BaCa2SeO6 (R-3), -2% biaxial strain in the (0001) plane by LDA → calculated E_gap 2.7 eV
dialuminum triselenide (Cc), -1% biaxial strain in the (001) plane by PBEsol+D3(BJ) → atomic volume 23 Å3/atom [lab value: unstrained Al2Se3 (Cc): volume 24.63 Å³/atom (diffraction)]
CuGaHg2STe3 (Cm) by PBEsol → bulk elastic modulus 52 GPa
Zr2PdAl3 intermetallic (R-3m), +1.5% uniaxial strain along [1-100] by EAM (force field) (remark: doubtful: it relaxed to a cell whose proportions differ from the given one's by over 8%) → lowest zone-centre optic mode frequency (negative when imaginary) 81.11 cm^-1
HfI6O3Th2 (Cm) by BEEF-vdW → calculated E_gap 1.3 eV
barium strontium calcium oxide (BaSr2CaO4) (P4/mmm) by r2SCAN+D3(BJ)-ATM → electron effective mass m* 0.53 m_0
KLi2Bi intermetallic (Pmmn) by PBEsol → lowest zone-centre optic mode frequency (negative when imaginary) 54.36 cm^-1, average κL at 300 K 1.692 W m-1 K-1, mean phonon thermal conductivity κph at 300 K, excluding phonon-isotope scattering 1.703 W m-1 K-1
AlAsIn2P2 (I-4m2) by PBEsol → lowest zone-centre optic mode frequency (negative when imaginary) 53.42 cm^-1
palladium(IV) fluoride (Fdd2), +0.8% biaxial strain in the (001) plane by r2SCAN+D3(BJ)-ATM → atomic volume 12 Å3/atom [lab value: unstrained PdF4 (Fdd2): volume 12.57 Å³/atom (diffraction)]
Cu2S3TeV (Cm), -0.75% biaxial strain in the (001) plane by rVV10 → lowest zone-centre optic mode frequency (negative when imaginary) 71.75 cm^-1
GaBP2 (R3m) by optPBE-vdW → calculated smallest valence-to-conduction band gap at the same k-point 1.182 eV
Na2CdHfSe2Te2 (Fmm2) by PBEsol → lowest zone-centre optic mode frequency (negative when imaginary) 30.89 cm^-1
rocksalt magnesium monoxide, +2% uniaxial strain along [001] by PET-OMAD-S (machine-learned potential) → E(ε) − E(0) 2.670 meV per atom, uniaxial stress (+ tensile, − compressive) 4.406 GPa
Ga3AlB3N7 (R3m), at 12 GPa by r2SCAN (remark: without LO-TO splitting) → top zone-centre optical mode 1257 cm^-1
LaAgSb (P-6m2) by PBEsol → bulk elastic modulus 74 GPa
YTi2Mn3 intermetallic (P4/mmm) by PBEsol → bulk elastic modulus 120 GPa